According to r2SCAN meta-GGA, zinc-blende niobium nitride (space group F-43m) has a volume of 13.4 Å³/atom. When NbN (Fm-3m) is measured, the volume is 10.57 Å³/atom (diffraction).
According to PET-OMat-S (machine-learned potential), Hf3Zr (space group Pmm2) (+2.4% biaxial strain in the (010) plane) has a volume of 23.4 Å³/atom.
At the DFT (PBE) level, WReO6 (space group P4/mmm) (at 3 GPa) shows a volume of 13.7 Å³/atom.
At the PBE+D3 level, K2AgLuCl6 (space group Fm-3m) (at 4 GPa) shows a volume of 26.1 Å³/atom.
At the DFT (PBE) level, hexagonal diamond silicon (+0.5% biaxial strain in the (10-10) plane) shows a volume of 20.6 Å³/atom. Experiment gives unstrained Si (Fd-3m) a volume of 20.02 Å³/atom (298 K, diffraction).
According to WC, Ba2ZnS3 (space group Pnma) (-1% biaxial strain in the (001) plane) has a volume of 25.4 Å³/atom. In experiments on unstrained Ba2ZnS3 (Pnma), the volume is 26.74 Å³/atom (diffraction).
At the DFT-LDA level, PtCu2O4 (space group I41/a) shows a volume of 10.1 Å³/atom.
At the r2SCAN meta-GGA level, ZnSiN2 (zinc silicon nitride) (space group P2_1/c) (at 5 GPa) shows a volume of 10.5 Å³/atom.